{"compound": "MoWTl2O8", "space_group": "Cmmm", "method": "r²SCAN", "average volume per atom [Å3/atom]": 13.2}
{"compound": "PbHgS2", "space_group": "P4/mmm", "method": "LDA", "formation energy [eV/atom]": -0.36}
{"compound": "Y3ScGa4O12", "space_group": "Pm", "system": "lattice parameters set to Y3ScAl4O12 values", "method": "HSE", "calculated electronic band gap [eV]": 6.83}
{"compound": "Hf3Pt4", "space_group": "I4/mmm", "method": "r²SCAN", "formation energy [eV/atom]": -1.06}
{"compound": "Rh2CuAl3", "space_group": "P4/mmm", "method": "r²SCAN", "a [Å]": 2.960, "lattice constant c [Å]": 8.983, "ρ [g/cc]": 7.391, "average nearest-neighbor distance [Å]": 2.570}
{"compound": "CrCu3", "space_group": "Pmmn", "system": "(001) plane strained biaxially by -1%", "method": "GGA-PBEsol", "average volume per atom [Å3/atom]": 12.0}
{"compound": "Hf3Mn2Ag", "space_group": "P4/mmm", "system": "under 10 GPa", "method": "r2SCAN+rVV10", "average volume per atom [Å3/atom]": 15.8}
{"compound": "C6H4N2O4", "space_group": "P2_1/c", "method": "PET-OMAD-S+D3(BJ) (machine-learned potential)", "average volume per atom [Å3/atom]": 10.1, "experiment": "volume 10.42 Å³/atom (diffraction)"}